Computed values

RuNi4Al5 (P4/mmm), -0.75% uniaxial strain along [001] / r²SCAN / strain averaged over the two transverse directions 0.287 %
C₈H₁₂Cl₄N₄O₂V₂ (P1̄) / PET-OMat-S+D3(BJ) (machine-learned potential) / cell volume per atom 13 A^3/atom; vs lab value: volume = 13.76 Å³/atom (120 K, diffraction)
Hf₅Os₄Co (P4/mmm), (001) in-plane biaxial strain of +3% / SevenNet-l3i5 (machine-learned potential) / elastic strain energy 17.14 meV/atom / mean in-plane normal stress in the tension-positive convention 5.526 GPa
TaRu₂Co (Pmm2) / r2SCAN+rVV10 / near-Fermi-level density of states (DOS, window half-width ≈ 0.2 eV) 1.008 states/eV per atom
MoSnPtS6 (P3m1) / r2SCAN+rVV10 / ΔH_f -0.6 eV per atom
Gd₃Pt₂AuIn₃ (P6̄2m) / PBEsol+SOC / magnetic moment per atom 2.3 μB/atom
TlRbLa₂O₄ (P6̄m2) / optB88-vdW / min. optical phonon freq. at Γ (imag. as negative) 32.05 cm^-1
Hf₂TiO₅ (Cmc2₁), under 2 GPa / r2SCAN+D3(BJ) / highest spin moment of any atom 1.311 μ_B